PtBiTe (P2_13), Cl-on-Te substitution, 1 in 8; LDA; density of states within about 0.4 eV of the Fermi energy 0.426 states/eV per atom
HfZrN2 (P4/mmm), (110) face, 9.0 Å film; PW91; density of states within about 0.2 eV of the Fermi energy 0.416 states/eV per atom
alpha-quartz SiO2 (P3221); non-SCC DFTB (tight binding); V/N 12.3 Å³/atom; vs experiment: volume 12.55 Å³/atom (diffraction)
Sn3GeO8 (Pmm2), neutral Sn monovacancy (site 6 of 6), 24-atom cell; PBE; mean outward displacement of first-shell atoms from the defect site 0.073 angstrom; displacement d_max of the most displaced host atom 0.444 angstrom
cotunnite-type SrH2, (001) face, 10.8 Å film; HSE06@PBE; theoretical lowest direct bandgap 4.026 eV
ScGaO3 (R3c); PBE0; theoretical Eg 6.43 eV
monoclinic InSe (C2/m), sheet, 1 layer; LDA; electron affinity χ 3.81 eV; vs experiment: InSe (layered, R3m): electron affinity 4.45 eV (few layers)
TlSbPBr (R3m); PET-OMat-S (machine-learned potential); elastic stiffness constant C44 14.54 GPa
SmCd (Pm-3m), (110) face, 5.5 Å film; PBE; surface energy γ 0.64 J/m2
MoWV2O8 (P1); r2SCAN; mean nearest-neighbour (NN) distance of molybdenum for a coordination number of 6 1.995 angstrom
Sr2CuO2I2, sheet; PBEsol; density of states within about 0.4 eV of the Fermi energy 0.205 states/eV per atom
SnZrTeSSe2, isolated sheet; SevenNet-0 (machine-learned potential); mean 2D Young's modulus 26.78 N/m